DFT-PBEsol gives HgSnBi2 in P4_2/mmc, tetragonal (remark: doubtful) a ΔE relative to the Fm-3m configuration of -1.726 meV/atom.
rVV10+U gives PuO in R-3m a max. atomic spin moment ms of 4.442 μB.
MGGAC predicts that Rb4WO5 in I4, tetragonal (at the lattice parameters of Cs4WO5) has an electron effective mass of 0.66 mₑ.
LDA+SOC gives Ca2CoAlO6 in C2/m, monoclinic an electronic DOS in a window of about ±0.2 eV centered on the Fermi energy of 0.483 states/eV per atom, a max. atomic spin moment ms of 1.074 μB and a maximum absolute local orbital moment of 0.052 μB.
DFT-PBEsol gives TiMn2 in Fd-3m, cubic (↑↑↓↓ spin order) a magnetic moment of 0.00 μB/atom.
DFT-PBEsol gives Cs2AgRhF6 in Fm-3m, cubic an optical constant k at λ = 193 nm of 0.609.
rev-vdW-DF2 predicts that Lu2Te3 in R-3m, rhombohedral has a volume per atom of 34.7 A^3/atom.
PET-MAD-S 1.6 (machine-learned potential) predicts that Rb2Cd2SbBi in P4mm (on the lattice of Rb2Cd2AsBi) has an isotropic shear modulus μ (Hill approximation) of 13.19 GPa, a Young's modulus (Voigt–Reuss–Hill average) of 34.35 GPa, a C11 of 54.66 GPa, a C12 of 12.61 GPa, a C13 of 20.03 GPa and a C33 of 45.00 GPa.
DFT-HSE06 gives Ag4SnSiS6 in Cm, monoclinic a calculated Eg of 0.93 eV.
SevenNet-0 (machine-learned potential) gives HfZr2C2 in Immm, orthorhombic an isotropic shear modulus μ (Hill approximation) of 67.66 GPa, a Young's modulus (Voigt–Reuss–Hill average) of 178.1 GPa, a Voigt-Reuss-Hill Poisson ratio ν_VRH of 0.316, a longitudinal wave speed cL in a polycrystal of 5.560 km s⁻¹, an isotropic aggregate VS of 2.884 km s⁻¹ and a Debye characteristic temperature from elastic data of 383.7 K.
N12 predicts that Pb3Be2S5 in C2/m, monoclinic has a calculated minimum direct band gap of 1.074 eV.
GAM gives SrLaCu2Ge12 in I4/mmm, tetragonal an electronic DOS in a window of about ±0.4 eV centered on the Fermi energy of 0.438 states/eV per atom.
optPBE-vdW gives ScHfBi in I4/mmm, tetragonal a formation energy per atom of -0.38 eV per atom.
DFT-r2SCAN gives SrTaNO2 in Ima2, orthorhombic ((001) in-plane biaxial strain of -1.5%) a volume per atom of 12.9 A^3/atom.
TASK predicts that Zr4N2O5 in I4cm, tetragonal has a calculated minimum direct band gap of 3.465 eV.
MACE-MPA-0 (machine-learned potential) gives Ba2SnGeO6 in P4/mmm, tetragonal ((001) in-plane biaxial strain of +2.4%) a volume per atom of 14.1 A^3/atom.
DFT-r2SCAN predicts that Co4Ga3Ge in R3 (remark: doubtful) has a formation energy per atom of -0.14 eV per atom.
DFT-r2SCAN gives TaCoNi2 in P4/mmm, tetragonal a Debye characteristic temperature from elastic data of 462.2 K.
DFT-PBEsol gives CaSnTeO6 in P312, trigonal (+3% uniaxial strain parallel to [1-100]) a volume per atom of 13.6 A^3/atom.
DD-r2SCANH gives ZnV2O6 in C2 (-1% uniaxial strain along [100]) a calculated minimum direct band gap of 4.782 eV. When unstrained ZnV2O6 (C2/m) is measured, the smallest direct gap is 2.6 eV (powder, diffuse reflectance).
rMS-RPBEl gives Cr2AlC in R3m, rhombohedral a formation energy per atom of -0.06 eV per atom.
LAK gives TiNiCo2 in P4/mmm (on the lattice of TiRhCo2) (remark: doubtful) an electronic DOS in a window of about ±0.2 eV centered on the Fermi energy of 0.443 states/eV per atom, an average band velocity magnitude at EF of 3.559 10⁵ m/s, a spin polarisation near the Fermi level of -83.96 % and a max. atomic spin moment ms of 1.530 μB.
optB88-vdW predicts that AgCu2VSe4 in P-42m has a formation energy per atom of -0.34 eV per atom.
AM05 gives Pt2Co3Si4 in P3m1, trigonal (remark: doubtful: it includes the strain energy of another functional's geometry) a formation energy per atom of -0.37 eV per atom.